Computed values

monoclinic Al2Sc3BN6 (C2/m); hybrid DFT (HSE06); calculated minimum direct band gap 1.187 eV
rhombohedral BiAg6SbSe6 (R3), +4.5% shear strain between [11-20] and [1-100]; HSE06@PBE; calculated minimum direct band gap 1.819 eV
rhombohedral YLa5O9 (R3); HSE06@PBE; calculated minimum direct band gap 5.779 eV
2H-tungsten ditelluride; PBE0; calculated minimum direct band gap 2.177 eV
trigonal GaInN2 (P3m1); DFT (PBEsol); calculated minimum direct band gap 0.309 eV [measured: In0.5Ga0.5N (alloy, wurtzite, P63mc): band gap = 1.75 eV (film, 295 K, optical absorption)]
tetragonal Sc2YN3 (I4/mmm); PBE0; calculated minimum direct band gap 2.049 eV
tetragonal BiZnCaF (P4/nmm); DFT (LDA) (remark: doubtful: the gap is so narrow that the bands may be crossed or inverted); calculated minimum direct band gap 0.126 eV
NaCl-type potassium bromide, at 3 GPa; PBE+D3; calculated minimum direct band gap 4.703 eV [measured: KBr (Fm-3m) at ambient pressure: band gap = 7.5 eV]
In8P3As5 (Pm), +2% biaxial strain in the (001) plane; hybrid DFT (HSE06); calculated minimum direct band gap 0.485 eV
tetragonal perovskite lead titanate, +3% uniaxial strain along [001]; hybrid DFT (HSE06); calculated minimum direct band gap 3.990 eV
CaCO3 (Ama2); DFT (LDA); calculated minimum direct band gap 4.741 eV
rhombohedral InScN2 (R-3m), +3% biaxial strain in the (11-20) plane; HSE06+SOC; calculated minimum direct band gap 3.147 eV
GeBi2Te4, sheet, +3% biaxial strain in its plane; hybrid DFT (HSE06); calculated minimum direct band gap 0.659 eV
tetragonal PbCsBr2Cl (P4/mmm), -1% biaxial strain in the (110) plane; GW (G₀W₀@PBE); calculated minimum direct band gap 2.174 eV [measured: unstrained PbCsBr2Cl (alloy, Pnma): band gap = 2.59 eV]
trigonal CdSiN2 (P3m1), on the lattice of ZnSiN2; B3LYP; calculated minimum direct band gap 1.872 eV
monoclinic SiGe (C2/c); PW91; calculated minimum direct band gap 0.740 eV
monoclinic PbSi5N8 (Pm); PBE0@PBE; calculated minimum direct band gap 3.650 eV
monoclinic ZrAl6SrO12 (C2); DFT (LDA); calculated minimum direct band gap 3.203 eV
4H-ZnS (P63mc); revPBE; calculated minimum direct band gap 2.151 eV [measured: band gap = 3.85 eV (4H)]
trigonal PbSi3C4 (P3m1); LAK; calculated minimum direct band gap 1.205 eV
monoclinic silver tellurite (C2/m), -3% uniaxial strain along [100], other dimensions held; HSE06@PBE; calculated minimum direct band gap 2.384 eV
monoclinic GaAlCs2S4 (C2), +2.4% biaxial strain in the (001) plane; DFT (r2SCAN); calculated minimum direct band gap 3.711 eV
tetragonal hafnium titanate (P-4m2); hybrid DFT (HSE06); calculated minimum direct band gap 3.985 eV
rhombohedral Al2PSb (R3m), at 2 GPa; GW (G₀W₀@PBE); calculated minimum direct band gap 1.240 eV
monoclinic W2AlCuO8 (C2/c); DFT (r2SCAN); calculated minimum direct band gap 1.076 eV
Sb2Se2Te, sheet, +3% biaxial strain in its plane; DFT (LDA); calculated minimum direct band gap 0.942 eV
Pb2SSe (R-3m); GW (G₀W₀@PBE); calculated minimum direct band gap 0.634 eV [measured: PbS0.5Se0.5 (alloy, Fm-3m): band gap = 0.33 eV (300 K)]
monoclinic Bi4K2S7 (C2/c); HSE06@PBE; calculated minimum direct band gap 2.228 eV
rock-salt PbTe (Fm-3m); hybrid DFT (HSE06); calculated minimum direct band gap 1.079 eV [measured: smallest direct gap = 0.32 eV (rocksalt, 300 K)]
tin disulfide, sheet; HSEsol; calculated minimum direct band gap 2.591 eV
CsKPdBr4 (Pmmm); DFT (r2SCAN); calculated minimum direct band gap 1.544 eV
Sc2Ti2O7 (C2/m), +0.75% biaxial strain in the (010) plane; DFT (PBE); calculated minimum direct band gap 3.823 eV